First-principles data

- Ba2SrZr3O9 in Pmm2: HSEsol calculated lowest direct band-gap energy E_dir 5.023 eV
- SrHfO3 in Pm-3m, at 20 GPa: rev-vdW-DF2 calculated lowest direct band-gap energy E_dir 4.226 eV; vs measured: SrHfO3 (Pnma): band gap 6.1 eV (film, spectroscopic ellipsometry)
- Al2AsSb in Pmn21: GW (G0W0@PBE) calculated lowest direct band-gap energy E_dir 1.369 eV
- InS in P-6m2: B3PW91 calculated lowest direct band-gap energy E_dir 1.880 eV; vs measured: InS (β, orthorhombic): smallest direct gap 2.58 eV